DFT results

Al4FeHf3 (P4/mmm) by DFT-PBEsol -> volume per atom 16.5 Å^3/atom
ordered BaSe0.75Te0.25 (I4/mmm), -0.5% uniaxial deformation along [110] by DFT-PBEsol (remark: without LO-TO splitting) -> highest optical phonon frequency at Γ 134 cm⁻¹
Ga4Mo3VHf4 (I-42m) by DFT-r2SCAN -> E_f -0.42 eV per atom
AuTaO3 (R-3c) by DFT-PBEsol -> volume per atom 12.0 Å^3/atom
InGaAlBAs4 (I-4) by PET-OMAD-S (machine-learned potential) -> B_0 74 GPa
Ba4Zn3HgAs4 (P1), on the lattice of Ca4Zn3HgAs4 by DFT-r2SCAN (remark: without LO-TO splitting) -> highest optical phonon frequency at Γ 245 cm⁻¹
ordered CdS0.75Se0.25 (I4/mmm) by r²SCAN-L -> volume per atom 21.1 Å^3/atom
B2PAs (P-4m2), under +3% shear between [100] and [001] by DFT-PBEsol -> calculated minimum direct band gap 1.167 eV
PbGe (Imm2) by TASK -> density of states N(E) averaged over approximately E_F ± 0.2 eV 0.118 states/eV per atom
Pt2Ti (I4/mmm) by DFT-PBEsol -> E_f -0.82 eV per atom
TaAgO3 (C2/m) by PET-OMAD-S (machine-learned potential) -> volume per atom 14.4 Å^3/atom [experiment: TaAgO3 (R3c): volume = 12.10 Å³/atom (diffraction)]
Cs2CdMgI2Br4 (I4/mmm) by PBEsol+D3 (remark: doubtful: it includes the strain energy of another functional's geometry) -> E_f -1.76 eV per atom
MgLi2SnSe4 (I-4) by DFT-PBEsol -> CBM effective mass 0.28 m₀
RhFe2Ta (I4/mmm) by BEEF-vdW -> volume per atom 14.1 Å^3/atom
ZnMg2O3 (I4/mmm), -2.4% uniaxial deformation along [110] by G0W0+BSE -> RI at 589 nm (incl. excitons) 1.857
GaAgYCa (F-43m) by DFT-r2SCAN -> E_f -0.47 eV per atom
LiScBaSSe2 (Cmcm), (100) biaxial strain, ε = +1% by DFT-PBEsol -> lowest zone-center optical phonon frequency (negative if imaginary) 64.63 cm⁻¹, orientationally averaged electronic relative permittivity ε_r,∞ 7.267, direction-averaged n(0) 2.696
anatase (TiO2), (001) biaxial strain, ε = -1.6% by PET-OMat-S (machine-learned potential) -> volume per atom 11.6 Å^3/atom [experiment: unstrained TiO2 (I41/amd): volume = 12.01 Å³/atom (diffraction)]
NiRh2InC (P4/mmm) by DFT (LDA) -> density of states N(E) averaged over approximately E_F ± 0.2 eV 0.640 states/eV per atom
chalcostibite CuSbS2, -2.4% uniaxial deformation along [010] by DFT-PBEsol (remark: without LO-TO splitting) -> highest optical phonon frequency at Γ 351 cm⁻¹ [experiment: CuSbS2 (chalcostibite, Pnma): highest zone-centre phonon = 335 cm⁻¹ (film, Raman)]
beta-TeO3, (11-20) biaxial strain, ε = -1.5% by DFT-PBEsol -> lowest zone-center optical phonon frequency (negative if imaginary) 198.8 cm⁻¹, orientationally averaged electronic relative permittivity ε_r,∞ 5.233, direction-averaged n(0) 2.288
ZnSnBaSb2 (Cmc21), at 1 gigapascals by PET-OMAD-S (machine-learned potential) -> lowest zone-center optical phonon frequency (negative if imaginary) 41.91 cm⁻¹
ScKS2 (P-3m1) by HISS -> lowest zone-center optical phonon frequency (negative if imaginary) 98.05 cm⁻¹
H4GeNCl3 (R3), at 0.5 gigapascals by r²SCAN+D3(BJ) (remark: without LO-TO splitting) -> highest optical phonon frequency at Γ 3414 cm⁻¹
Pb2CGe (R3m) by DFT-r2SCAN -> lowest zone-center optical phonon frequency (negative if imaginary) 26.51 cm⁻¹
Al2MoTi3 (P-3m1) by revTPSS -> density of states N(E) averaged over approximately E_F ± 0.2 eV 0.439 states/eV per atom
PbHf2 (I4/mmm) by DFT-r2SCAN -> theoretical density 13.93 g/cm³, mean nearest-neighbour distance 3.082 angstrom, cell parameter a 3.700 angstrom, c-axis length 9.829 angstrom, ⟨d_NN⟩ (Hf site, 14-fold coordination) 3.290 angstrom
ordered AgCl0.75Br0.25 (Pm-3m) by DFT-r2SCAN -> E_f -0.61 eV per atom
Ga5InAs3Sb3 (P3m1) by r²SCAN50 -> calculated band gap E_g 2.37 eV
V2ZrO (Cmmm) by DFT-PBEsol -> volume per atom 13.0 Å^3/atom
MoHg3N4 (Pmn21) by optB86b-vdW (remark: doubtful: it includes the strain energy of another functional's geometry) -> E_f 0.49 eV per atom
NiPdLaP2 (I-4m2) by DFT-r2SCAN -> E_f -1.02 eV per atom